Calculated properties

Calculations on monoclinic CoNi3Ge2Si2 (Pm, no. 6) (+1.5% uniaxial strain along [001]) with WC yield a N(E) within ~0.2 eV of EF of 0.310 states/eV per atom.
With revPBE, we obtain for a sheet of TiSSe a N(E) within ~0.2 eV of EF of 0.188 states/eV per atom.
Calculations on tetragonal IrCoNiSi6 (I4mm, no. 107) with r2SCAN yield a N(E) within ~0.2 eV of EF of 0.273 states/eV per atom.
Calculations on tetragonal MnPtSn (P42/mmc, no. 131) with rev-vdW-DF2 yield a N(E) within ~0.2 eV of EF of 0.519 states/eV per atom, an electron spin polarization in an energy window around EF of -21.55 % and a largest on-site spin moment of 3.905 μB. When MnPtSn (cubic half-Heusler, F-43m) is measured, the ordered moment is 3.52 μB (for Mn, 2 K, powder neutron diffraction).
Calculations on rhombohedral MgSnAs2 (R3m, no. 160) with SCAN (remark: doubtful) yield a N(E) within ~0.2 eV of EF of 0.049 states/eV per atom.
With PBEsol, we obtain for orthorhombic In2GaTe3 (Immm, no. 71) a N(E) within ~0.2 eV of EF of 0.421 states/eV per atom.
Calculations on hexagonal TiReS2Se2 (P-6m2, no. 187) (on the lattice of WReS2Se2) with PBE+D3(BJ) yield a N(E) within ~0.2 eV of EF of 0.654 states/eV per atom and a largest on-site spin moment of 0.001 μB.
Calculations on trigonal TaCoTi (P3m1, no. 156) with RPBE yield a N(E) within ~0.2 eV of EF of 1.434 states/eV per atom, an average vF of 1.999 10⁵ m/s, an electron spin polarization in an energy window around EF of 23.64 % and a largest on-site spin moment of 0.664 μB.
Calculations on TaMo2S3Se3 (P3m1) with LAK yield a N(E) within ~0.2 eV of EF of 0.251 states/eV per atom.
Calculations on L12 TiPd3 (Pm-3m) with optB88-vdW (remark: doubtful) yield a N(E) within ~0.2 eV of EF of 0.358 states/eV per atom.
With PBE, we obtain for monoclinic ZrNb5 (P2/m, no. 10) (-0.75% uniaxial strain along [010]) a N(E) within ~0.2 eV of EF of 1.492 states/eV per atom, an elastic strain energy of 0.100 meV/atom and a stress along the uniaxial loading direction (positive for tension) of -0.357 GPa.
Calculations on rock-salt BiSe with PBE+D4 yield a N(E) within ~0.2 eV of EF of 0.706 states/eV per atom and an average vF of 10.13 10⁵ m/s.